r2SCAN+rVV10 gives KInGe4Se6S4 (C2221) a volume of 29.4 Å³/atom.
r2SCAN meta-GGA predicts that K2Au3Si4O8 (P-1) has a volume of 17.2 Å³/atom.
r2SCAN meta-GGA predicts that Ba₂VAs₃ (Pnma, #62) has a volume of 30.4 Å³/atom.
GGA-PBEsol gives Ba₂Sr₂La₁₂Ni₁₆Sn₂₉Sb₃ (Cmm2, #35) a volume of 23.2 Å³/atom.
r2SCAN meta-GGA predicts that KIrPtGeAs (Imm2) has a volume of 22.0 Å³/atom.
r2SCAN+U+rVV10 gives Mn₂₃O₄₂(AsO₄)₂ (R3̄, #148) a volume of 12.4 Å³/atom.
In the lab, PbO (P4/nmm) shows a volume of 19.88 Å³/atom (300 K, diffraction). HSE06 hybrid DFT gives PbO (C2/c, #15) a volume of 22.4 Å³/atom.
r2SCAN meta-GGA gives La₃Lu₃MoSn₂ (P6̄2m, #189) a volume of 29.6 Å³/atom.
r2SCAN meta-GGA gives TlAgMgCdSe4 (P-42c) (no spin) a volume of 28.4 Å³/atom.
r2SCAN+rVV10 gives Pb₈PtO₈ (P4̄m2, #115) a volume of 22.3 Å³/atom.
r2SCAN meta-GGA predicts that Sc₂PtIn (Fm3̄m, #225) has a volume of 19.8 Å³/atom.
r2SCAN meta-GGA predicts that TiRe₅N₃ (P6₃mc, #186) has a volume of 11.3 Å³/atom.